First-principles data

We ran r2SCAN meta-GGA on Au<sub>8</sub>Ca<sub>3</sub>La<sub>3</sub> in No. 146 and found that its theoretical energy gap is 0.00 eV. We ran r2SCAN meta-GGA on O<sub>7</sub>Si<sub>2</sub>Y<sub>2</sub> in No. 14 and found that its theoretical energy gap is 5.53 eV. When AsMgNa in No. 166 is calculated with an optimally tuned hybrid with spin-orbit coupling, the theoretical energy gap is 2.06 eV. We ran HSE06 hybrid DFT on ZnSi4P4Br2 in P-3m1 and found that its theoretical energy gap is 1.48 eV. We ran PBE0 on F<sub>11</sub>LaZr<sub>2</sub> in No. 72 and found that its theoretical energy gap is 9.13 eV. We ran HSE06 hybrid DFT on In2ZrBr6 in P4/mnc and found that its theoretical energy gap is 2.91 eV. When FeLuO<sub>4</sub>Zn in No. 160 is calculated with r2SCAN+U, the theoretical energy gap is 2.04 eV. When Li<sub>2</sub>S<sub>3</sub>Si in No. 36 is calculated with r2SCANh, the theoretical energy gap is 4.12 eV. We ran HSE06 hybrid DFT on CsNaO in No. 129 and found that its theoretical energy gap is 3.06 eV. We ran r2SCAN+U+rVV10 on Cl<sub>6</sub>GaW in No. 11 and found that its theoretical energy gap is 3.90 eV. When CaLiP<sub>7</sub> in No. 198 is calculated with r2SCANh, the theoretical energy gap is 3.33 eV. When FeSn<sub>2</sub>Zr<sub>6</sub> in No. 189 is calculated with r2SCAN meta-GGA, the theoretical energy gap is 0.00 eV. We ran HSE06 hybrid DFT on BiCoF6 in P-1 and found that its theoretical energy gap is 2.63 eV. When PbAuF8 in P-1 is calculated with HSE06 hybrid DFT, the theoretical energy gap is 2.37 eV. We ran HSEsol on Au<sub>3</sub>K<sub>3</sub>Sb<sub>2</sub> in No. 166 and found that its theoretical energy gap is 1.39 eV. We ran HSE06 hybrid DFT on Cs4I3F in I-4m2 and found that its theoretical energy gap is 4.58 eV. When KAuO2 in Pmmm is calculated with rev-vdW-DF2, the theoretical energy gap is 1.08 eV. We ran r2SCAN meta-GGA on CuPa<sub>2</sub>Sn<sub>6</sub> in No. 225 and found that its theoretical energy gap is 0.00 eV. We ran HSE06 hybrid DFT on Se<sub>5</sub>TeW<sub>3</sub> in No. 36 and found that its theoretical energy gap is 1.36 eV. When Bi<sub>2</sub>K<sub>2</sub>Th in No. 166 is calculated with r2SCAN+rVV10, the theoretical energy gap is 0.33 eV. As measured, O2Zr (P21/c) has a band gap of 5.5 eV. When monoclinic O<sub>2</sub>Zr is calculated with HSE06 hybrid DFT, the theoretical energy gap is 5.23 eV. When S<sub>7</sub>SnSr<sub>3</sub>Te in No. 161 is calculated with r2SCANh, the theoretical energy gap is 3.30 eV. We ran HSE06 hybrid DFT on CsO<sub>2</sub>Y in No. 194 and found that its theoretical energy gap is 4.24 eV. When Be<sub>3</sub>Ru in No. 194 is calculated with DFT (PBE), the theoretical energy gap is 0.00 eV.